cubic MoPtPdCu (F-43m) was studied in TASK, where its electronic density of states near the Fermi level (within about 0.2 eV) equals 0.999 states/eV per atom and its average v_F equals 2.529 10⁵ m/s.

Within DFT-PBEsol, D019 Fe3Ge (P63/mmc) is found to have a unit cell dimension a of 5.076 Å, a lattice parameter c of 4.161 Å, a mass per unit volume of 8.590 g cm⁻³, an average nearest-neighbour interatomic distance of 2.492 Å, a distance from germanium to the closest atom in its first coordination shell of 2.538 Å and a longest Ge–neighbour distance in the first coordination sphere of 2.565 Å. As measured, it has a = 5.175, c = 4.226 Å.

cubic PbTi2RuO6 (Fm-3m) (at 8 GPa) was studied in DFT-PBEsol, where its electronic density of states near the Fermi level (within about 0.2 eV) equals 0.366 states/eV per atom, its degree of spin polarisation around E_F equals -100 % and its maximum site-projected spin moment equals 3.165 Bohr magnetons.

tetragonal Mg5NiIn (P4/mmm) ((001) in-plane biaxial strain of +1.5%) was studied in WC, where its electronic density of states near the Fermi level (within about 0.2 eV) equals 0.397 states/eV per atom.